CrTi4NbN6 in P-3m1, uniaxial ε_[0001] = +1%, ε⊥ = 0
functional: GGA-PBEsol
DOS near EF (about ±0.4 eV): 0.442 states/eV per atom
spin polarization near EF: 4.30 %
largest local magnetic moment (spin contribution): 2.157 Bohr magnetons
strain energy per atom: 1.305 meV atom⁻¹
σ_uniaxial (tensile > 0): 4.638 GPa

NaCoO2 in Pmmn
functional: vdW-DF-cx
magnetization M: 0.48 μB/atom

CaZnSeTe in R3m
functional: GGA-PBEsol
remark: doubtful
hole effective mass (harmonic mean over directions): 0.379 m_e

LaScTa2O8 in Cm
functional: HSE06
theoretical Eg (direct): 5.338 eV

Ag3As (trisilver arsenide) in P6_3/mmc
functional: GGA-PBE
DOS near EF (about ±0.2 eV): 0.210 states/eV per atom

Cu2MnSn in Ama2, +1% [100] uniaxial strain
functional: GGA-PBEsol
remark: not the ground state
V/N: 14.0 Å^3/atom
experiment: unstrained Cu2MnSn (Fm-3m): volume 14.72 Å³/atom (diffraction)

W4S5Se3 in P3m1, (0001)-plane biaxial strain: -1.5%
functional: GFN1-xTB (tight binding)
theoretical Eg (direct): 1.335 eV

GeSiO4 in P2_1
functional: revPBE+D3
theoretical band-gap energy: 4.35 eV